Computed values

Cu2ZnSiTe2Se2 (P1) was studied in sX-LDA, where its calculated band gap equals 1.18 eV.

Fr1 Rb2 Ta1 Te4 (I-42m) was studied in hybrid DFT (HSE06), where its calculated band gap equals 2.09 eV.

Within hybrid DFT (HSE06), the (11-20) surface of AuCoS2 (P63/mmc) (8.3 Å film) is found to have a calculated band gap of 1.14 eV.

Within HISS, the (101) surface of YIn6 (P4/nbm) (7.7 Å film) is found to have a calculated band gap of 0.00 eV.

Within HSEsol, Ru1 Ti3(010) (Immm) (8.9 Å film) is found to have a calculated band gap of 0.00 eV.

Within r2SCAN+rVV10, a nanosheet of Hf3 S3 Se2 Te1 (R3) (1 layer) is found to have a calculated band gap of 0.85 eV.

Au1 Sb1 Sn3 (P2_1/c) was studied in MS-B86bl, where its calculated band gap equals 0.00 eV.

The (001) surface of Mg2PdAu8 (C2/m) (6.2 Å film) was studied in DFT (PBEsol), where its calculated band gap equals 0.00 eV.

Within DFT (r2SCAN), Cu1 S3 Sc5 Se5 (Cm) is found to have a calculated band gap of 1.13 eV.

Within HSE12s, Mo1 Rh2 Ti3(110) (P4/mmm) (6.6 Å film) is found to have a calculated band gap of 0.00 eV.

In the lab, Cu2 Fe1 S4 Sn1 (tetragonal stannite, I-42m) shows a band gap of 1.39 eV (powder, UV-Vis-NIR absorption). Cu2 Fe1 S4 Sn1 (P-42m) was studied in DFT (PBEsol), where its calculated band gap equals 0.00 eV.

Within hybrid DFT (HSE06), Al2 In3 Sb5(100) (I-4m2) (6.8 Å film) is found to have a calculated band gap of 0.53 eV.

Within hybrid DFT (HSE06), a (100) slab of As1 Co1 Hf1 Zr1 (about 10 Å thick (on the ordered crystal's own axes), with Sb for the outermost As) is found to have a calculated band gap of 0.00 eV.

As4 Ga2 Mg1 Si1(100) (I-42m) (8.7 Å film) was studied in hybrid DFT (HSE06), where its calculated band gap equals 0.00 eV.

A (101) slab of Ir2 Mg1 Ti2 (about 11 Å thick (on the ordered crystal's own axes)) was studied in HSE03, where its calculated band gap equals 0.00 eV.

Within hybrid DFT (HSE06), Cd2Zn4S2Te3Se (Cm) is found to have a calculated band gap of 1.60 eV.